{"compound": "CdAlSbS", "space_group": "R3m", "method": "r²SCAN+rVV10", "ΔHf [eV/atom]": -0.6}
{"compound": "rhombohedral MgSnF6", "space_group": "R-3", "method": "r2SCAN", "ΔHf [eV/atom]": -3.2}
{"compound": "cubic Ti6Al2C", "space_group": "Fm-3m", "method": "r2SCAN", "ΔHf [eV/atom]": -0.5}
{"compound": "inverse weberite MnFeF5·2H2O", "method": "r²SCAN+U", "ΔHf [eV/atom]": -2.0}
{"compound": "hexagonal InTe", "space_group": "P6_3/mmc", "method": "r²SCAN+rVV10", "ΔHf [eV/atom]": -0.4, "experiment": "InTe (I4/mcm): formation enthalpy -0.369 eV/atom (298.15 K, direct synthesis in a calorimetric bomb)"}
{"compound": "monoclinic Na2Ti3O7", "space_group": "P2_1/m", "method": "r2SCAN", "ΔHf [eV/atom]": -3.0, "experiment": "formation enthalpy -3481.9 kJ/mol, or -3.0073 eV/atom (monoclinic, 298 K)"}
{"compound": "tetragonal V2MoO6", "space_group": "P4_2/mnm", "method": "r²SCAN+U", "ΔHf [eV/atom]": -2.3}
{"compound": "triclinic CuS2O6F2", "space_group": "P-1", "method": "r²SCAN+rVV10", "ΔHf [eV/atom]": -1.5}
{"compound": "Zn(AsF6)2", "space_group": "P-1", "method": "r²SCAN+rVV10", "ΔHf [eV/atom]": -2.4}
{"compound": "monoclinic SrLaMgRuO6", "space_group": "Pc", "method": "r2SCAN", "ΔHf [eV/atom]": -2.7}
{"compound": "monoclinic Sr3Zn2P4", "space_group": "C2/m", "method": "r2SCAN", "ΔHf [eV/atom]": -1.0}
{"compound": "tetragonal U2RhC2", "space_group": "I4/mmm", "method": "r2SCAN", "ΔHf [eV/atom]": -0.4}
{"compound": "Lu2S3", "space_group": "R-3c", "method": "r2SCAN", "ΔHf [eV/atom]": -2.3}
{"compound": "trigonal SrAl2Ge2O8", "space_group": "P-3", "method": "r2SCAN", "ΔHf [eV/atom]": -2.7}
{"compound": "orthorhombic Zn2Ni11O13", "space_group": "Immm", "method": "r²SCAN+U", "ΔHf [eV/atom]": -1.3}
{"compound": "NaHgPO4", "space_group": "Cmcm", "method": "r2SCAN", "ΔHf [eV/atom]": -1.9}